DFT results

tetragonal CrPt4 [No. 87] by r²SCAN (remark: not the ground state; without LO-TO splitting) -> top zone-centre optical mode 190 cm^-1
monoclinic K2HgSiS3Se [No. 8] by r²SCAN (remark: without LO-TO splitting) -> top zone-centre optical mode 520 cm^-1
orthorhombic TiPdAg2 [No. 59] by GGA-PBEsol (remark: without LO-TO splitting) -> top zone-centre optical mode 231 cm^-1
hexagonal SiO2 [No. 182] by r2SCAN+D3(BJ)-ATM (remark: without LO-TO splitting) -> top zone-centre optical mode 1276 cm^-1; vs observed: SiO2 (rutile (stishovite), P42/mnm): highest zone-centre phonon 967 cm⁻¹ (Raman scattering)